Calculated properties

HSE06 gives L12 Ni3Ge an atomic volume of 11.0 A^3/atom.
r2SCAN gives Ga2Al5P7 in R3m (-2% uniaxial strain along [11-20]) an atomic volume of 20.2 A^3/atom.
PBEsol predicts that Ni5GaP in P4/mmm (-0.8% biaxial strain in the (100) plane) has an atomic volume of 11.1 A^3/atom.
r2SCAN predicts that SrNi2Pb2 in I4/mmm, no. 139 has an atomic volume of 23.1 A^3/atom.
PBEsol gives TiGeSe in P4/nmm, no. 129 an atomic volume of 16.6 A^3/atom.
r2SCAN gives BaPb2Te3 in P-3m1, no. 164 (biaxially strained by -0.5% in the (0001) plane) an atomic volume of 37.7 A^3/atom.
PBEsol gives Sr2ZnGa in R3m an atomic volume of 33.6 A^3/atom.
PBEsol gives Mg4Pd3In in P4/mmm, no. 123 an atomic volume of 16.9 A^3/atom.
PBE+U gives CoTi2VO6 in R3, no. 146 an atomic volume of 10.8 A^3/atom.
PBEsol gives CuBiW2O8 in P1, no. 1 an atomic volume of 13.3 A^3/atom. In experiments on it, the volume is 13.12 Å³/atom (diffraction).
r2SCAN gives Sr2Mg3GaSn4 in P-4m2, no. 115 an atomic volume of 27.6 A^3/atom.
PET-OMat-S (machine-learned potential) predicts that chalcopyrite AGS in I-42d, no. 122 (biaxially strained by +1.6% in the (110) plane) has an atomic volume of 22.5 A^3/atom. When unstrained AgGaS2 (I-42d) is measured, the volume is 21.15 Å³/atom (diffraction).